First-principles data

crystal; space group; system; functional; remark; result; expt.
Mg2Ni3P; R-3m; -; r²SCAN; -; "mass density 5.61 g/cm³; decomposition energy (negative if stable) -44 meV atom⁻¹; crystal binding energy relative to isolated atoms 3.94 eV atom⁻¹; DOS at EF 0.53 per eV per atom"; -
Sc4C2PI; P6_3/mmc; -; r2SCAN+rVV10; -; "mass density 4.35 g/cm³; decomposition energy (negative if stable) 30 meV atom⁻¹; crystal binding energy relative to isolated atoms 5.72 eV atom⁻¹; DOS at EF 0.11 per eV per atom"; -
Si: the Si(001) surface with 1 B and 2 Si added, structure a91b6a; -; -; r²SCAN; -; total energy change from the initial state -0.26 eV; -
Th2Rh2In; P4/mbm; -; GGA-PBE; -; E_f -0.86 eV atom⁻¹; -
InAlS2; P21/c; start: r²SCAN; GW (G0W0@r2SCAN); -; calculated energy gap 2.57 eV; -
cubic Laves phase LaRu2; -; -; GGA-PBEsol; -; total magnetic moment per atom 0.00 μ_B/atom; -
Ca3SbAs; Pnma; -; HSE; -; calculated minimum direct band gap 1.27 eV; -
CaIn2O4; Fd-3m; -; r²SCAN; -; high-frequency dielectric constant ε∞ (r2SCAN) 3.72; -
Y3Th5Ru8; Pm-3m; -; r2SCAN+rVV10; -; E_f -0.38 eV atom⁻¹; -
fluorite-type AuGa2; -; -; GGA-PBE; -; calculated energy gap 0.00 eV; band gap 0 eV (CaF2 type, a metal, no gap)
Cd2SnS4; I-4; -; HSE06+D3; -; calculated energy gap 2.46 eV; -
EuRu2CP; Cmcm; -; r²SCAN; -; calculated energy gap 0.00 eV; -
RbNa3Li2Sb2; R-3m; (0001) facet; r2SCAN+rVV10; -; γ_surf 0.34 J/m²; -
Ag11Bi; C2/m; (0 0 1) facet; RPBE; relaxed again to a volume 12% larger than its try's; adsorption energy of atomic sulfur at the GGA-RPBE level 0.20 eV; -
negatively charged NV center in cubic SiC with Sn at one side site and two back sites and strain components of +2%, +2% and −1%; -; -; PBE spin-spin tensor; -; D 1426 MHz; -
ZrTiSe4; P2/m; -; optB86b-vdW; -; cell volume per atom 23.3 Å3/atom; volume 23.13 Å³/atom (diffraction)
In2O(PO4); P-1; (1 0 -2) facet; r2SCAN+rVV10; -; "semi-local DFT electron affinity (EA) 3.87 eV; depth of the valence band maximum below the vacuum level in semilocal DFT 6.68 eV"; -
La2TeI2; R-3m; -; optB86b-vdW; -; "mass density 5.74 g/cm³; decomposition energy (negative if stable) 2 meV atom⁻¹; DOS at EF 0.55 per eV per atom"; -
BeZr6Cl12; R-3; -; HSE; -; calculated minimum direct band gap 1.66 eV; -
ZrS; P4/nmm; -; GGA-PBE; -; cell volume per atom 18.0 Å3/atom; volume 19.88 Å³/atom (diffraction)
CN|Si4|F at +2% strain with 20×10¹² electrons per cm²; -; -; VASP (PBE, rigid bands); -; "gate voltage -1.77 V; capacitance-equivalent thickness (CET) 1.82 nm"; -
BaHo3Ir3; P4/nmm; -; a learned potential, on a structure that the potential relaxed and DFT didn't; -; "mean atomic volume of the structure optimised with a machine-learned potential and not with DFT 23.59 Å3/atom; formation energy from a machine-learning potential on its own relaxed structure without DFT relaxation -0.660 eV atom⁻¹; MLP-predicted formation energy with respect to competing phases for a structure relaxed by the MLP only, without DFT 58 meV atom⁻¹"; -
CaThPt3; Cmmm; nonmagnetic calculation; r2SCAN+rVV10; -; cell volume per atom 21.3 Å3/atom; -
CsLuO2; P2_1/m; temperature: 300, carriers: holes, doping: 19; phonons at Γ and the response to a field (r2SCAN+rVV10); -; "AMSET input static dielectric constant ε0 13.8; effective polar-mode energy Epo 51 meV"; -
LiSi11BO24; C2; -; r²SCAN; -; high-frequency dielectric constant ε∞ (r2SCAN) 2.42; -
H3C–Si–Si–OH dimers at −1% strain; -; -; VASP (PBE, initial state); -; "ΔEB(O 1s) 0.23 eV; Si 2p XPS shift of the left-hand atom 0.02 eV"; -
Σ7(21-30) ruthenium bicrystal with two B impurity atoms at the interface; -; -; VASP (PBEsol); -; "grain-boundary energy γGB -0.608 J/m²; ideal work of adhesion 5.95 J/m²; embrittling potency ΔE_emb -0.194 eV per solute"; -
Li3CuSiS4; Pnma; -; r²SCAN; -; cell volume per atom 17.5 Å3/atom; -
TlCuAl2Te4; I-4m2; -; HSE06+D3; -; "calculated minimum direct band gap 1.71 eV; mass density 5.91 g/cm³; decomposition energy (negative if stable) 47 meV atom⁻¹"; -
cubic CsFeO2; -; -; r2SCAN+U; -; "maximum local magnetic moment 3.64 μ_B; saturation magnetization 0.00 T; energy by which FM order is favored over the best competing order -399 meV per magnetic atom"; CsFeO2 (Pbca): ordered moment 3.9 μB (for Fe, neutron powder diffraction)
IrB; P-6m2; (11-21) facet; r2SCAN+rVV10; -; work function φ 5.08 eV; -
LuSF; P4/nmm; -; a learned potential, on slabs that it relaxed and DFT didn't; -; "average surface energy of the equilibrium crystal shape from slabs relaxed with a machine-learned potential rather than DFT 0.82 J/m²; surface area share of the dominant form in the equilibrium morphology (slabs relaxed by ML potential, not DFT) 60 %; equilibrium crystal shape (ECS) flatness (slabs relaxed by ML potential, not DFT) 1.3; elongation of the Wulff construction from slabs optimized with a machine learning interatomic potential but not with DFT 1; sphericity of the equilibrium crystal shape from slabs relaxed with a machine-learning potential rather than DFT 0.90"; -